First-principles data

Task: estimate the LDA against the same mixture result for Bi<sub>4</sub>K<sub>3</sub>Te<sub>8</sub> (space group P-3m1, trigonal) (compare: mixture).
Answer: LDA decomposition energy (compound minus competing-phase mixture) 43 meV per atom

Task: estimate the DFT-HSE06 result for YKSiSe<sub>4</sub> (space group P2<sub>1</sub>, monoclinic).
Answer: theoretical smallest direct band-gap energy E<sub>g</sub>,dir 3.18 eV

Task: estimate the VASP (PBEsol with hybrid band edges) result for Ge:Ga ([Ga] = 10^20.27 cm⁻³) grown at 650 °C (remark: in holes, at the solubility limit).
Answer: log₁₀ of the upper limit on doping in cm⁻³ 20.44

When Be2RbF5 (P1) is measured, the volume is 14.31 Å³/atom (diffraction).
Q: What does DFT-r2SCAN give for Be<sub>2</sub>RbF<sub>5</sub> (space group P4<sub>1</sub>32, cubic)?
A: The volume per atom is 14.3 Å3/atom.

Task: estimate the DFT-PBE result for RuSc<sub>2</sub> (space group I4/mcm, tetragonal).
Answer: net magnetization 0.00 μB per atom

Q: What does DFT-r2SCAN give for LuIrIn (space group Pnma)?
A: The heat of formation is -0.79 eV per atom.

Q: What does DFT-HSE06 give for ZnCuAgI<sub>4</sub> (space group I-4, tetragonal)?
A: The theoretical band gap E<sub>g</sub> is 3.00 eV.

Task: estimate the vdW-DF-cx result for the (010) surface of GaTeCl (space group Pnnm).
Answer: ionization energy 6.50 eV